crystal; space group; system; theory; volume per atom [Å³/atom]; observed
stannite Cu2HgSnSe4; I-42m; -; DFT-LDA; 24; volume = 24.25 Å³/atom (diffraction)
gallium indium nitride Ga₂InN₃; R3, No. 146; +1.6% uniaxial strain along [0001]; r²SCAN; 13; -
AsGa₃P₂; P3m1, No. 156; -; GGA-PBEsol; 21; -
hafnium zirconium oxide Hf₃ZrO₈; P4̄2m, No. 111; -; SevenNet-l3i5 (machine-learned potential); 11; -
cesium indium chloride CsInCl₂; Cmcm, No. 63; -; PET-MAD-S 1.6 (machine-learned potential); 36; -
C₃Hf₂NTi₂; R3m, No. 160; at 3 GPa; GGA-PBE; 11; -
GePd₆Si₂; P6̄, No. 174; at 9 GPa; PET-OMAD-S (machine-learned potential); 14; -
GeSi₃; R3m, No. 160; -; WC; 21; -